Calculated properties

Within MACE-MPA-0+D3(BJ) (machine-learned potential), ordered Mg0.75Zn0.25SiN2 (P1) is found to have a volume of 11 A^3/atom. Mg2Sn2As3 (R3m) was studied in DFT-PBE, where its lattice constant a equals 4.056 Å, its lattice parameter c equals 35.36 Å, its mass per unit volume equals 5.051 g/cm³, its mean nearest-neighbor separation equals 2.746 Å, its d_min(Mg–first shell) equals 2.646 Å and its longest Mg–X distance (X = first-shell neighbor) equals 2.943 Å. SrCuOS (Pm) was studied in DFT (r2SCAN) (remark: doubtful: it includes the strain energy of another functional's geometry), where its E_f equals -1.5 eV per atom. Within HSE06@PBE, ordered Sn0.5Si0.5O2 (R-3m) (at p = 8 GPa) is found to have a calculated lowest direct band-gap energy E_dir of 5.317 eV. GaBSb2 (P3m1) was studied in DFT-PBEsol (remark: without LO-TO splitting), where its highest Γ-point phonon frequency equals 543 cm^-1. As measured, Li2GeTeO6 (R3) has a band gap of 4.65 eV (powder, diffuse reflectance). Within GW (G₀W₀@PBE), Li2GeTeO6 (R3) is found to have a calculated lowest direct band-gap energy E_dir of 3.516 eV. Within DFT-PBE, skutterudite CoAs3 ([001]–[110] shear strain: +4.5%) is found to have an energy difference ΔE with respect to the unstrained lattice of 8.489 meV per atom and a shearing stress (τ) of 3.407 GPa. VPt2Pd (P21/m) was studied in DFT-PBE, where its largest single-site spin moment (m_max) equals 0.630 μB. hcp Mg (P63/mmc) was studied in revTPSS, where its density of states N(E) averaged over approximately EF ± 0.2 eV equals 0.404 states/eV per atom and its Fermi-surface average of vF equals 9.517 10⁵ m/s. Within DFT-PBE, In2AlSbAs2 (Imm2) is found to have a volume of 29 A^3/atom. Within LDA+U, CoZnO3 (R-3) (under uniaxial strain of +1% in the [0001] direction) is found to have a net magnetic moment μ of 0.2 Bohr magnetons per atom. Ba2ZnTeO6 (Fm-3m) (-1% biaxial strain in the (001) plane) was studied in BLYP (remark: doubtful), where its directionally averaged hole effective mass (harmonic mean) equals 1.249 m₀. Ga4TeSeS2 (P3m1) was studied in optB88-vdW (remark: doubtful: it includes the strain energy of another functional's geometry), where its E_f equals -0.6 eV per atom. CoMnNi (P3m1) (in the CoPtNi lattice) was studied in DFT-PBE, where its net magnetic moment μ equals 1.9 Bohr magnetons per atom. Within SCAN, ZrTi5N6 (C2/m) is found to have a density of states N(E) averaged over approximately EF ± 0.4 eV of 0.410 states/eV per atom. Within PET-OMAD-S (machine-learned potential), ZrTaC2 (R3m) is found to have a volume of 15 A^3/atom. Within DFT-PBE, Ti2GeSi3 (C222) (+2.4% uniaxial strain along [001], other dimensions held) is found to have a density of states N(E) averaged over approximately EF ± 0.4 eV of 0.379 states/eV per atom, an energy difference ΔE with respect to the unstrained lattice of 6.401 meV per atom and a uniaxial tensile stress (negative in compression) of 6.142 GPa. Within WC, a 2D sheet of CdSeMoO6 (under an in-plane biaxial strain of +1.5%) is found to have a directionally averaged hole effective mass (harmonic mean) of 2.045 m₀, an energy difference ΔE with respect to the unstrained lattice of 2.681 meV per atom and an average in-plane stress (tensile positive) of 1.811 N/m. Within DFT-PBEsol, ordered W0.5Mo0.5O3 (Pmm2) (-2% isotropic strain within the (010) plane) is found to have an average of the two in-plane principal stresses (tension taken as positive) of -8.824 GPa. ordered Ta0.75Nb0.25S1.75Se0.25 (P3m1) was studied in DFT (LDA) (remark: doubtful: it includes the strain energy of another functional's geometry), where its E_f equals -1.2 eV per atom. Within TPSS, ordered Ta0.5Nb0.5Ru3 (P4/mmm) ([001]–[110] shear strain: +3.6%) is found to have a density of states N(E) averaged over approximately EF ± 0.2 eV of 1.148 states/eV per atom. Within DFT (LDA), TiVO4 (Pc) (+2.25% isotropic strain within the (001) plane) is found to have a net magnetic moment μ of 0.2 Bohr magnetons per atom. Within DFT (LDA), ordered RuCoZnSi0.5Ge0.5 (P-4m2) (remark: doubtful) is found to have a density of states N(E) averaged over approximately EF ± 0.2 eV of 0.404 states/eV per atom. Experimentally, CdS (F-43m) has a volume of 24.81 Å³/atom (diffraction). Within Stillinger-Weber (force field), CdS (P3m1) is found to have a volume of 25 A^3/atom.